DFT (r2SCAN) run on BaMn2P2 (#139) finished: maximum local magnetic moment = 3.70 Bohr magnetons, μ_0M_s = 0.00 T, energy change from FM to the most stable non-FM ordering = -506.5 meV per magnetic atom; vs experiment: ordered moment = 4.2 μB (ThCr2Si2-type tetragonal, powder, for Mn, neutron diffraction)
r²SCAN+U run on SrCo3O6 (#12) finished: maximum local magnetic moment = 1.04 Bohr magnetons, μ_0M_s = 0.00 T, energy change from FM to the most stable non-FM ordering = -4 meV per magnetic atom
DFT (r2SCAN) run on Eu3Ga2 (C2/c) finished: maximum local magnetic moment = 6.95 Bohr magnetons, μ_0M_s = 1.78 T, unsigned degree of spin polarisation at EF = 30 %, energy change from FM to the most stable non-FM ordering = 1 meV per magnetic atom
r²SCAN+U run on MnPdF4 (P2) finished: maximum local magnetic moment = 4.20 Bohr magnetons, μ_0M_s = 0.44 T
r²SCAN+U+rVV10 run on Fe3O2Br5 (#31) finished: maximum local magnetic moment = 3.51 Bohr magnetons, μ_0M_s = 0.00 T, energy change from FM to the most stable non-FM ordering = -249 meV per magnetic atom
DFT (r2SCAN) run on MoCrReB6 (#156) finished: maximum local magnetic moment = 0.39 Bohr magnetons, μ_0M_s = 0.00 T, unsigned degree of spin polarisation at EF = 0.0 %, energy change from FM to the most stable non-FM ordering = -4 meV per magnetic atom
DFT (r2SCAN) run on Co3S8 (#148) finished: maximum local magnetic moment = 0.46 Bohr magnetons, μ_0M_s = 0.07 T, unsigned degree of spin polarisation at EF = 100 %, energy change from FM to the most stable non-FM ordering = 11 meV per magnetic atom
DFT (r2SCAN) run on V2O4F (#59) finished: maximum local magnetic moment = 0.35 Bohr magnetons, μ_0M_s = 0.00 T, unsigned degree of spin polarisation at EF = 0.0 %, energy change from FM to the most stable non-FM ordering = -5 meV per magnetic atom